Simulation summary

Task: estimate the r2SCAN result for NiIrP6 (nickel iridium phosphide) [Pmmn].
Answer: V/N 15.6 Å³ per atom

Task: estimate the r2SCAN result for ordered V3Ni2Ge0.25Si0.75 [R-3m].
Answer: V/N 12.6 Å³ per atom

Task: estimate the r2SCAN result for Mg4AgPb3 intermetallic [P4/mmm].
Answer: V/N 23.6 Å³ per atom

Q: What does r2SCAN give for RbAgIn2O4 (rubidium silver indium oxide) [P-3m1]?
A: The V/N is 15.2 Å³ per atom.

Task: estimate the r2SCAN result for Nb12N13 (niobium nitride) [I-4m2].
Answer: V/N 10.7 Å³ per atom

Q: What does r2SCAN give for GaZr3N3 (gallium zirconium nitride) [Pbcm]?
A: The V/N is 13.9 Å³ per atom.

Task: estimate the r2SCAN+U result for CrTi23O48 (chromium titanium oxide) [P1].
Answer: V/N 11.9 Å³ per atom

Q: What does r2SCAN give for ordered In1.5Ga0.5Ge5N8 [P1]?
A: The V/N is 12.4 Å³ per atom.

Task: estimate the r2SCAN result for Nb8Si11As5 [Amm2].
Answer: V/N 15.8 Å³ per atom

Task: estimate the r2SCAN result for W2Pt2C (tungsten platinum carbide) [P6_3/mmc].
Answer: V/N 13.5 Å³ per atom

Task: estimate the r2SCAN result for Pd3Hg7 intermetallic [P2_1/m].
Answer: V/N 22.9 Å³ per atom

Q: What does r2SCANh give for Li2PbHgTe4 (lithium lead mercury telluride) [I-42m]?
A: The V/N is 33.5 Å³ per atom.

Task: estimate the r2SCAN+U+rVV10 result for Ca2CuO2I2 [P4/mnc].
Answer: V/N 22.3 Å³ per atom

Q: What does r2SCAN+rVV10 give for ordered Hg0.25Cd0.75Te [I-42m]?
A: The V/N is 34.7 Å³ per atom.

Task: estimate the r2SCAN result for Sc5RhPd3Cu intermetallic [P4/nmm].
Answer: V/N 17.5 Å³ per atom

Task: estimate the r2SCAN result for Ti2WAl intermetallic [Fm-3m].
Answer: V/N 15.9 Å³ per atom

Task: estimate the r2SCAN+rVV10 result for ReN2H [P3m1].
Answer: V/N 8.9 Å³ per atom

Task: estimate the r2SCAN+rVV10 result for Mg2SnSe4 (magnesium tin selenide) [P4_122].
Answer: V/N 24.8 Å³ per atom

Q: What does r2SCAN give for MgMoB4 [Pbam]?
A: The V/N is 9.7 Å³ per atom.

Q: What does r2SCAN+rVV10 give for KY2ThSb2Te2 [R3m]?
A: The V/N is 32.8 Å³ per atom.

Q: What does HSE06 give for Mg6Hf9N16 [C2/m]?
A: The V/N is 11.6 Å³ per atom.

Task: estimate the PBE0 result for pyrite-type SiO2 [Pa-3].
Answer: V/N 7.2 Å³ per atom
In the lab, SiO2 (P3221) shows a volume of 12.56 Å³/atom (diffraction).

Task: estimate the HSEsol result for gamma-Ca3(PO4)2.
Answer: V/N 11.1 Å³ per atom
Measurements on it find a volume of 11.42 Å³/atom (diffraction).

Task: estimate the r2SCAN result for YZrGe2 (yttrium zirconium germanide) [Pmn2_1].
Answer: V/N 20.7 Å³ per atom

Q: What does r2SCAN give for Ba2ThPd3 [Immm]?
A: The V/N is 28.7 Å³ per atom.

Q: What does r2SCAN+rVV10 give for CdTa2F12 (cadmium tantalum fluoride) [P-1]?
A: The V/N is 14.1 Å³ per atom.

Q: What does r2SCAN give for CaNiBN [P4/nmm]?
A: The V/N is 11.7 Å³ per atom.

Task: estimate the PBEsol result for V3C2 (vanadium carbide) [Cmcm].
Answer: V/N 9.5 Å³ per atom

Task: estimate the r2SCAN result for Mg12Zn7Al2 intermetallic [P3].
Answer: V/N 18.5 Å³ per atom

Task: estimate the r2SCAN+rVV10 result for NaTa3N4 (sodium tantalum nitride) [P6_3/mmc].
Answer: V/N 11.1 Å³ per atom

Task: estimate the r2SCAN+rVV10 result for HgZn3Si21P3 [P-3m1].
Answer: V/N 20.4 Å³ per atom

Q: What does r2SCAN+rVV10 give for CsMo3Te3 (cesium molybdenum telluride) [P6_3/m]?
A: The V/N is 29.2 Å³ per atom.